DFT results

Compound  Space group  Case  Functional  Largest atomic spin magnetic moment [μB]  measured
β-manganese(II) pyrovanadate  C2/m  (100) plane strained biaxially by +3%  PW91  4.170  unstrained Mn2V2O7 (alpha, triclinic, P-1): ordered moment = 5.19 μB (single crystal, for Mn, 4 K, single-crystal neutron diffraction refinement)